## H2Ca2O3 (#164), uniaxial strain ε = -0.8% along [11-20]
LDA results
remark: doubtful
direction-averaged hole mass mh (harmonic mean): 1.433 m_0

## MgBeMn2Te4 (#8), uniaxial strain ε = +4.5% along [010]
GGA-PBEsol results
magnetic moment: 0.00 μ_B/atom

## Ca2TiGeO6 (I4/m)
MS2 results
atomic volume: 10.8 Å³ per atom

## Rb6Bi2SC4O16 (#203)
r²SCAN results
DOS near EF (about ±0.4 eV): 0.189 states/eV per atom

## LiBaSbICl5 (#1)
r²SCAN results
formation energy per atom: -1.76 eV per atom

## C12H10O2 (#14)
r²SCAN+D3(BJ) results
atomic volume: 9.8 Å³ per atom
lab value: volume 10.25 Å³/atom (150 K, diffraction)

## Sn2MnSe3S3 (#8), (001) biaxial strain, ε∥ = +1.5%, ε⊥ = 0
r²SCAN+rVV10 results
largest local magnetic moment (spin contribution): 3.399 μ_B

## TaFeN4 (P21212), on the lattice of FeRuN4
HSE06 results
DOS near EF (about ±0.4 eV): 0.241 states/eV per atom

## CaWMnP2 (#119), uniaxial strain ε = +2% along [100]
r²SCAN results
remark: doubtful
atomic volume: 17.9 Å³ per atom

## antiperovskite Ca3SnO, -0.75% biaxial strain parallel to (110)
SevenNet-l3i5 (machine-learned potential) results
elastic strain energy: 0.918 meV atom⁻¹
⟨σ∥⟩ (tension positive): -0.869 GPa

## TiHf2TaO8 (#21)
LDA results
remark: not the ground state
magnetic moment: 0.06 μ_B/atom

## La2SnBr2 (P-3m1)
r²SCAN+D3(BJ) results
C13: 18.56 GPa
C33: 19.81 GPa
C44: 12.46 GPa
Poisson's ratio (Voigt–Reuss–Hill average): 0.282

## Mg4In4Ge (#8)
r²SCAN results
DOS near EF (about ±0.2 eV): 0.376 states/eV per atom

## zinc metasilicate ilmenite
HSE06 results
calculated band gap: 5.89 eV

## BaSrCa2Te8 (#89)
SevenNet-l3i5 (machine-learned potential) results
atomic volume: 34.5 Å³ per atom

## CuAlF6 (P-3)
SevenNet-l3i5 (machine-learned potential) results
atomic volume: 11.9 Å³ per atom

## K2NaTa3O9 (#164)
MACE-MPA-0 (machine-learned potential) results
Voigt–Reuss–Hill shear modulus: 109.1 GPa
Young's modulus E in the Hill approximation: 271.9 GPa
C11: 318.0 GPa
C12: 98.39 GPa
C13: 120.7 GPa
C33: 294.6 GPa

## HfFe2B2 (#139)
MACE-MPA-0 (machine-learned potential) results
atomic volume: 10.4 Å³ per atom

## Cu2SnS2Te (#44)
HSE06 results
calculated lowest direct band-gap energy E_dir: 0.818 eV

## Sc3As2Se (#164)
SCAN results
DOS near EF (about ±0.2 eV): 0.275 states/eV per atom

## C10H16N2O2 (#2), P = 1 GPa
BEEF-vdW results
remark: doubtful
direction-averaged hole mass mh (harmonic mean): 7.685 m_0

## ScGaGe (#63)
r²SCAN results
elastic Debye temperature θD: 339.9 K

## KNaCdSnS4 (#82), strained +1.5% in shear between [100] and [001]
r²SCAN results
direction-averaged hole mass mh (harmonic mean): 0.961 m_0
elastic strain energy: 0.260 meV atom⁻¹
stress in shear: 0.207 GPa

## Be8CoIrAl2 (#115), P = 3 GPa
GGA-PBEsol results
atomic volume: 8.9 Å³ per atom

## BaMn4O7 (#176)
r²SCAN results
remark: not the ground state
magnetic moment: 1.33 μ_B/atom

## LiNbPt2 (P4/mmm), -1% biaxial strain in the (001) plane
SevenNet-0 (machine-learned potential) results
elastic strain energy: 1.862 meV atom⁻¹
⟨σ∥⟩ (tension positive): -1.954 GPa

## HfCo5 (Cmmm)
HSEsol results
calculated band gap: 0.00 eV

## Na2O8IBr (#119)
MACE-MPA-0+D3(BJ) (machine-learned potential) results
remark: doubtful: it relaxed to a cell whose proportions differ from the given one's by over 8%; without LO-TO splitting
highest phonon wavenumber at q = 0 (without LO–TO splitting): 848 cm^-1

## CuAgAl2Te4 (#1)
HSE06 results
longest Al bond length in the first coordination shell: 2.825 Å

## Li2MgGeTe4 (#82)
PET-OMat-S (machine-learned potential) results
atomic volume: 32.1 Å³ per atom

## FeTi2Si2 (#71)
SevenNet-0 (machine-learned potential) results
formation energy per atom: -0.77 eV per atom

## Ta2Ru4CoNi (P4/mmm)
r²SCAN results
atomic volume: 13.7 Å³ per atom